Simulation summary

AlGaN2 (space group P3m1), -3% biaxial strain in the (0001) plane | GGA-PBEsol | lattice constant a 3.052 angstrom | lattice constant c 5.173 angstrom | theoretical density 4.964 g/cm³ | ⟨d_NN⟩ 1.882 angstrom | distance from gallium to the closest atom in its first coordination shell 1.902 angstrom | maximum distance from Ga to its first-shell neighbors 1.946 angstrom
Sc2Ge3Te6 (space group R3m), -1% biaxial strain in the (0001) plane | rev-vdW-DF2 | lattice constant a 4.046 angstrom | lattice constant c 65.58 angstrom | theoretical density 5.751 g/cm³ | ⟨d_NN⟩ 2.826 angstrom | distance from germanium to the closest atom in its first coordination shell 2.771 angstrom | maximum distance from Ge to its first-shell neighbors 2.791 angstrom
Ti4ZnPbC2 (space group P-6m2) | GGA-PBE | lattice constant a 3.147 angstrom | lattice constant c 13.83 angstrom | theoretical density 6.836 g/cm³ | ⟨d_NN⟩ 2.340 angstrom
In2TeS (space group R-3m) | r²SCAN | lattice constant a 4.217 angstrom | lattice constant c 20.42 angstrom | theoretical density 6.168 g/cm³ | ⟨d_NN⟩ 2.924 angstrom
SnSrS3 (space group Amm2) | GGA-PBE | lattice constant a 5.263 angstrom | lattice parameter b 7.539 angstrom | lattice constant c 6.438 angstrom | theoretical density 3.933 g/cm³ | ⟨d_NN⟩ 2.685 angstrom | distance from tin to the closest atom in its first coordination shell 2.566 angstrom
CuYOS (space group Pmm2) | GGA-PBEsol | lattice constant a 3.818 angstrom | lattice parameter b 4.233 angstrom | lattice constant c 4.099 angstrom | theoretical density 5.026 g/cm³ | ⟨d_NN⟩ 2.157 angstrom | distance from sulfur to the closest atom in its first coordination shell 2.320 angstrom
Mg4As2S (space group P4/mmm) | GGA-PBE | lattice constant a 5.421 angstrom | lattice constant c 5.290 angstrom | theoretical density 2.981 g/cm³ | ⟨d_NN⟩ 2.655 angstrom
Pb3HfTi2O9 (space group Cmmm), at 6 GPa | GGA-PBEsol | lattice constant a 5.575 angstrom | lattice parameter b 16.71 angstrom | lattice constant c 3.969 angstrom | theoretical density 9.337 g/cm³ | ⟨d_NN⟩ 2.074 angstrom
HfZr3N4 (space group C2/m) | GGA-PBEsol | lattice constant a 14.00 angstrom | lattice parameter b 3.204 angstrom | lattice constant c 10.65 angstrom | theoretical density 9.018 g/cm³ | ⟨d_NN⟩ 2.252 angstrom | angle between the a and c axes of the conventional cell 128.4 degrees
VSSe, two-dimensional structure | GGA-PBE (remark: doubtful) | lattice constant a 3.260 angstrom | ⟨d_NN⟩ 2.396 angstrom | height difference Δz between the highest and lowest atoms 3.040 angstrom
NbZr2Hf4N7 (space group C2/m), +1.5% uniaxial strain along [001] | GGA-PBE | lattice constant a 14.00 angstrom | lattice parameter b 3.193 angstrom | lattice constant c 7.961 angstrom | theoretical density 10.97 g/cm³ | ⟨d_NN⟩ 2.236 angstrom | distance from zirconium to the closest atom in its first coordination shell 2.265 angstrom
manganese sulfide (space group Cmc21) | GGA-PBEsol | lattice constant a 3.819 angstrom | lattice parameter b 6.406 angstrom | lattice constant c 6.337 angstrom | theoretical density 3.727 g/cm³ | ⟨d_NN⟩ 2.317 angstrom | distance from sulfur to the closest atom in its first coordination shell 2.317 angstrom [experiment: MnS (α, Fm-3m): density = 3.99 g/cm³ (pycnometry)]
rhodium aluminide (space group P3m1) | GGA-PBE | lattice constant a 2.843 angstrom | lattice constant c 8.417 angstrom | theoretical density 7.324 g/cm³ | ⟨d_NN⟩ 2.497 angstrom | d_min(Rh–any atom) 2.497 angstrom [experiment: RhAl (Pm-3m): density = 8.1 g/cm³ (X-ray)]
CoMo (space group R-3m), -1.5% biaxial strain in the (0001) plane | GGA-PBE | lattice constant a 2.633 angstrom | lattice constant c 13.08 angstrom | theoretical density 9.821 g/cm³ | ⟨d_NN⟩ 2.633 angstrom | distance from molybdenum to the closest atom in its first coordination shell 2.633 angstrom | maximum distance from Mo to its first-shell neighbors 2.658 angstrom
Co5CuO8 (space group R-3m) | PBE+U | lattice constant a 5.767 angstrom | lattice constant c 14.29 angstrom
AlIn2P2As (space group P3m1) | GGA-PBE | lattice constant a 4.153 angstrom | lattice constant c 10.21 angstrom | theoretical density 4.284 g/cm³ | ⟨d_NN⟩ 2.499 angstrom
LiNiVO4 (space group Cmcm) | GGA-PBE | lattice constant a 5.628 angstrom | lattice parameter b 8.555 angstrom | lattice constant c 6.205 angstrom | theoretical density 4.014 g/cm³ | ⟨d_NN⟩ 1.799 angstrom | distance from vanadium to the closest atom in its first coordination shell 1.698 angstrom [experiment: LiNiVO4 (spinel, Fd-3m): density = 4.328 g/cm³ (X-ray density)]
CoPtO2 (space group R-3m), at 4.5 GPa | GGA-PBEsol | lattice constant a 2.788 angstrom | lattice constant c 17.68 angstrom | theoretical density 11.97 g/cm³ | ⟨d_NN⟩ 1.903 angstrom | distance from cobalt to the closest atom in its first coordination shell 1.877 angstrom | maximum distance from Co to its first-shell neighbors 1.877 angstrom [experiment: CoPtO2 (delafossite, R-3m) at ambient pressure: a = 2.823, c = 17.808 Å (hexagonal setting, powder XRD)]
Co2Si5P7 (space group P21) | GGA-PBE | lattice constant a 5.910 angstrom | lattice parameter b 5.770 angstrom | lattice constant c 12.73 angstrom | angle between the a and c axes of the conventional cell 90.50 degrees
In8PAs6Sb (space group Pmm2) | GGA-PBEsol | lattice constant a 8.656 angstrom | lattice parameter b 8.673 angstrom | lattice constant c 6.103 angstrom | theoretical density 5.512 g/cm³ | ⟨d_NN⟩ 2.624 angstrom
Ga4AlSb5 (space group I-4) | GGA-PBE | lattice constant a 9.832 angstrom | lattice constant c 6.217 angstrom | theoretical density 5.055 g/cm³ | ⟨d_NN⟩ 2.691 angstrom
SiGe (space group Cm) | GGA-PBEsol | lattice constant a 13.03 angstrom | lattice parameter b 3.932 angstrom | lattice constant c 6.803 angstrom | theoretical density 3.899 g/cm³ | ⟨d_NN⟩ 2.380 angstrom | angle between the a and c axes of the conventional cell 100.0 degrees
BaSrTi2O6 (space group Cm), +1% uniaxial strain along [100] | GGA-PBEsol | lattice constant a 5.650 angstrom | lattice parameter b 5.592 angstrom | lattice constant c 7.839 angstrom | theoretical density 5.587 g/cm³ | ⟨d_NN⟩ 2.057 angstrom | distance from strontium to the closest atom in its first coordination shell 2.673 angstrom
AlB2N2P (space group Cm), +1% biaxial strain in the (001) plane | r2SCAN+D3(BJ) | lattice constant a 13.09 angstrom | lattice parameter b 2.978 angstrom | lattice constant c 8.712 angstrom | theoretical density 2.609 g/cm³ | ⟨d_NN⟩ 1.621 angstrom | distance from phosphorus to the closest atom in its first coordination shell 1.813 angstrom